Computed values

With r2SCAN0, we obtain for GdB₆ (space group Pm3̄m) (remark: in its own antiferromagnetic order) a net moment of 0.0 μB/atom.
In experiments on Ho (P63/mmc), the saturation moment per atom is 10.34 μB (magnetization). Calculations on hcp Ho with revPBE+D3 (remark: 4f moments left out) yield a net moment of 0.0 μB/atom.
Experimentally, Ti5Ge3 (P63/mcm) has a volume of 16.06 Å³/atom (diffraction). Calculations on Ti5Ge3 (space group P63/mcm) with PET-MAD (a learned potential that was trained on r2SCAN), at its own relaxed structure and not DFT's yield a volume of 16 Å³/atom.
With r2SCAN, we obtain for La₄FeSb₂Se₁₀ (space group Pbcm) (remark: in its own antiferromagnetic order) a net moment of 0.0 μB/atom.
As measured, Sc (P63/mmc) has a = 3.309, c = 5.268 Å (α, 298 K). Calculations on alpha-Sc with optB88-vdW yield a lattice constant a of 3.293 Å and a lattice constant c of 5.094 Å.
Experimentally, ScPd (Pm-3m) has a volume of 17.69 Å³/atom (diffraction). With vdW-DF3-opt2, we obtain for ScPd (space group Pm-3m) a volume of 18 Å³/atom.
When Ba2ZnSi2O7 (C2/c) is measured, the static permittivity is 7.5 (ceramic, at microwave frequency). Calculations on Ba₂ZnSi₂O₇ (space group C2/c) with r2SCAN+D4 yield a static permittivity of 9.
With BLYP, we obtain for NH₆AsO₄ (space group I4̄2d) an electronic permittivity of 2.47.
When DyNiSb (F-43m) is measured, the band gap is 0.13 eV (quoted experiment). With PBE+D3, we obtain for DyNiSb (space group F-43m) (remark: 4f levels left out) a computed band gap of 0.3 eV.
Experiment gives AgI (P63mc) a formation enthalpy of -14.9 kcal/mol (hexagonal). With r2SCAN+D3, we obtain for beta-AgI (space group P6₃mc) an energy of formation of -0.3 eV/atom.
Experiment gives RbCl (Fm-3m) a shear modulus of 7.63 GPa, a Young's modulus of 21 GPa (cubic, polycrystal, 293 K), a Poisson's ratio of 0.297 (isotropic average of measured elastic constants), a C11 of 36.34 GPa (NaCl structure, single crystal, 298 K, adiabatic, ultrasonic) and a C12 of 6.2 GPa (cubic, 298 K). With HSE06+D3, we obtain for rocksalt RbCl (space group Fm3̄m) an isotropic shear modulus of 8.74 GPa, an isotropic Young's modulus of 22.6 GPa, an isotropic Poisson's ratio of 0.294, an elastic constant C11 of 46.6 GPa, an elastic constant C12 of 4.2 GPa and an elastic constant C13 of 4.2 GPa.
Calculations on hexagonal VB₂ with r2SCAN yield an elastic constant C33 of 514 GPa, an elastic constant C44 of 235 GPa and an elastic constant C66 of 298 GPa.
With r2SCANh, we obtain for rocksalt EuSe a computed least direct gap of 0.51 eV.
When RbPb2Br5 (I4/mcm) is measured, the optical gap is 3.36 eV (tetragonal (NH4)Pb2Br5 type, powder, 300 K, diffuse reflectance UV-Vis). Calculations on RbPb₂Br₅ (space group I4/mcm) (after r2SCAN+rVV10 structural relaxation) with HISS yield a computed least direct gap of 4.28 eV.
Experiment gives CaSe (Fm-3m) a zone-centre LO phonon of 220 cm⁻¹. Calculations on rocksalt CaSe with PBE0 yield a highest phonon at Γ with LO-TO splitting of 264 cm⁻¹ and a LO phonon at Γ of 264 cm⁻¹.
In experiments on CdMoTeO6 (P-421m), the band gap is 3.59 eV (tetragonal). With HSE06, we obtain for CdMoTeO₆ (space group P4̄2₁m) (after r2SCAN+rVV10 structural relaxation) a computed least direct gap of 4.41 eV.
Calculations on ilmenite (FeTiO₃) with AM05 yield an elastic constant C33 of 268 GPa, an elastic constant C44 of 50.3 GPa and an elastic constant C66 of 77.3 GPa.
Measurements on CeB4 (P4/mbm) find a volume of 10.62 Å³/atom (diffraction). Calculations on CeB₄ (space group P4/mbm) with r2SCAN+rVV10 yield a volume of 10 Å³/atom.
In the lab, Ba(IO3)2·H2O (C2/c) shows a volume of 14.91 Å³/atom (diffraction). Calculations on Ba(IO₃)₂·H₂O (space group C2/c) with r2SCAN+rVV10 yield a volume of 14 Å³/atom.
In the lab, YbS (Fm-3m) shows a volume of 22.87 Å³/atom (diffraction). Calculations on rocksalt YbS (space group Fm3̄m) with revPBE yield a volume of 23 Å³/atom.
In the lab, Tl2TeI6 (P21/c) shows a = 7.765, b = 8.174, c = 13.756 Å (X-ray powder diffraction, on the paper's own axes). With HSE06+D3, we obtain for Tl2TeI6 (space group P21/c) a lattice constant a of 7.622 Å, a lattice constant b of 8.104 Å, a lattice constant c of 13.425 Å and a cell angle β of 123.77 degrees.
Experimentally, ThC (Fm-3m) has a formation enthalpy of -125.6 kJ/mol (298 K). Calculations on rocksalt ThC with r2SCAN+rVV10, corrected for spin-orbit coupling yield an energy of formation of -0.5 eV/atom.
Calculations on Mo3Sb7 (space group Im-3m) with vdW-DF-cx yield a spin moment of Mo of 0.00 μB.
Experiment gives Eu3Fe5O12 (Ia-3d) a volume of 12.20 Å³/atom (diffraction). With PBEsol, we obtain for europium iron garnet (Eu₃Fe₅O₁₂) a volume of 12 Å³/atom.